First-principles data

Compound; Symmetry; Method; Remark; Result; measured
NaLaMgWO6; C2/m; DFT-r2SCAN; has imaginary modes; "ε_∞ 4.10; refractive index n 2.02; n_max − n_min 0.096; reflectivity below the band gap 0.115; electronic part of the polarisability (α_el) 14.6 Å³ per formula unit; highest longitudinal-optic (LO) polar mode frequency 907 cm-1"; -
Sr₄SbNTe; Cmcm, orthorhombic; DFT-HSE06; -; "ε_∞ 6.66; refractive index n 2.58; n_max − n_min 0.076; reflectivity below the band gap 0.195; electronic part of the polarisability (α_el) 33.8 Å³ per formula unit"; -
GaYBa₂Te₅; Cmc2₁, orthorhombic; DFT-HSE06; -; "ε_∞ 7.21; refractive index n 2.69; n_max − n_min 0.170; reflectivity below the band gap 0.209; electronic part of the polarisability (α_el) 51.3 Å³ per formula unit"; -
MoSnGaO₆; P4₂nm, tetragonal; DFT-HSE06; -; "ε_∞ 5.05; refractive index n 2.25; n_max − n_min 0.152; reflectivity below the band gap 0.147; electronic part of the polarisability (α_el) 13.6 Å³ per formula unit"; -
AgCu2TaSe4; P-42m; r2SCAN and r2SCAN+rVV10; -; "ε_∞ 6.22; ionic dielectric constant ε_ion 0.32; refractive index n 2.49; n_max − n_min 0.121; reflectivity below the band gap 0.183; electronic part of the polarisability (α_el) 29.3 Å³ per formula unit"; -
MnZrF₆ (manganese hexafluorozirconate); R-3, rhombohedral; r2SCAN+U and HSE06; -; "ε_∞ 2.06; ionic dielectric constant ε_ion 4.53; refractive index n 1.44; n_max − n_min 0.005; reflectivity below the band gap 0.032; electronic part of the polarisability (α_el) 8.22 Å³ per formula unit"; -
GdScO₃ (gadolinium scandate); P6₃/mmc, hexagonal; r2SCAN and HSE06; -; "ε_∞ 3.82; ionic dielectric constant ε_ion 16.8; refractive index n 1.95; n_max − n_min 0.009; reflectivity below the band gap 0.104; electronic part of the polarisability (α_el) 8.03 Å³ per formula unit"; GdScO3 (Pnma): refractive index 2.17 (film, ellipsometry at 400 nm)
Na2BeF4; P21/c; DFT-r2SCAN; -; "ε_∞ 1.75; ionic dielectric constant ε_ion 2.75; refractive index n 1.32; n_max − n_min 0.003; reflectivity below the band gap 0.019; electronic part of the polarisability (α_el) 4.06 Å³ per formula unit"; -
Cd(BH4)2; P42nm; DFT-HSE06; -; "ε_∞ 2.88; refractive index n 1.70; n_max − n_min 0.022; reflectivity below the band gap 0.067; electronic part of the polarisability (α_el) 9.60 Å³ per formula unit"; -
ZrZnCa₂S₅; Cmc2₁, orthorhombic; DFT-HSE06; -; "ε_∞ 5.94; refractive index n 2.44; n_max − n_min 0.183; reflectivity below the band gap 0.175; electronic part of the polarisability (α_el) 28.7 Å³ per formula unit"; -
Cu₂PrBa₂TlO₇; P4/mmm, tetragonal; DFT-HSE06; -; "ε_∞ 5.03; refractive index n 2.24; n_max − n_min 0.079; reflectivity below the band gap 0.147; electronic part of the polarisability (α_el) 26.3 Å³ per formula unit"; -
RhTaGe; F-43m, cubic; DFT-HSE06; -; "ε_∞ 16.4; refractive index n 4.05; n_max − n_min 0.000; reflectivity below the band gap 0.365; electronic part of the polarisability (α_el) 10.4 Å³ per formula unit"; -
YBiP₂O₈; I-4m2, tetragonal; DFT-HSE06; -; "ε_∞ 3.40; refractive index n 1.84; n_max − n_min 0.115; reflectivity below the band gap 0.088; electronic part of the polarisability (α_el) 15.9 Å³ per formula unit"; -
MgZnTe2; P3m1; DFT-HSE06; -; "ε_∞ 6.08; refractive index n 2.47; n_max − n_min 0.018; reflectivity below the band gap 0.179; electronic part of the polarisability (α_el) 18.5 Å³ per formula unit"; -
beta-zirconium oxide phosphate; -; DFT-r2SCAN; -; "ε_∞ 3.30; ionic dielectric constant ε_ion 7.66; refractive index n 1.82; n_max − n_min 0.149; reflectivity below the band gap 0.084; electronic part of the polarisability (α_el) 17.9 Å³ per formula unit"; -
NaBa3IrO6; R-3c; PBEsol+U; -; "ε_∞ 6.94; ionic dielectric constant ε_ion 10.5; refractive index n 2.63; n_max − n_min 0.130; reflectivity below the band gap 0.202; electronic part of the polarisability (α_el) 27.3 Å³ per formula unit"; -
V2Te2O7F2; P-1; DFT-HSE06; -; "ε_∞ 4.10; refractive index n 2.02; n_max − n_min 0.243; reflectivity below the band gap 0.115; electronic part of the polarisability (α_el) 20.1 Å³ per formula unit"; -
YKO₂; R-3m, rhombohedral; DFT-HSE06; -; "ε_∞ 3.19; refractive index n 1.79; n_max − n_min 0.119; reflectivity below the band gap 0.080; electronic part of the polarisability (α_el) 6.46 Å³ per formula unit"; -
Sr2SnS4; Ama2; DFT-HSE06; -; "ε_∞ 4.67; refractive index n 2.16; n_max − n_min 0.076; reflectivity below the band gap 0.135; electronic part of the polarisability (α_el) 24.6 Å³ per formula unit"; -
HP2-silicon disulfide; -; DFT-r2SCAN; -; "ε_∞ 4.46; ionic dielectric constant ε_ion 1.60; refractive index n 2.11; n_max − n_min 0.105; reflectivity below the band gap 0.128; electronic part of the polarisability (α_el) 8.73 Å³ per formula unit"; -
CdLi₂SiS₄; Pmn2₁, orthorhombic; DFT-r2SCAN; -; "ε_∞ 4.35; ionic dielectric constant ε_ion 2.96; refractive index n 2.08; n_max − n_min 0.133; reflectivity below the band gap 0.124; electronic part of the polarisability (α_el) 20.8 Å³ per formula unit"; -
SrGa₂O₄ (strontium gallate); P2₁, monoclinic; DFT-HSE06; -; "ε_∞ 3.02; refractive index n 1.74; n_max − n_min 0.025; reflectivity below the band gap 0.073; electronic part of the polarisability (α_el) 9.74 Å³ per formula unit"; -
ErS₂; P2₁/c, monoclinic; DFT-HSE06; -; "ε_∞ 8.21; refractive index n 2.86; n_max − n_min 0.469; reflectivity below the band gap 0.233; electronic part of the polarisability (α_el) 9.88 Å³ per formula unit"; -
VAl₂F₉; P-3m1, trigonal; r2SCAN+U and HSE06; -; "ε_∞ 1.97; ionic dielectric constant ε_ion 3.02; refractive index n 1.40; n_max − n_min 0.001; reflectivity below the band gap 0.028; electronic part of the polarisability (α_el) 8.77 Å³ per formula unit"; -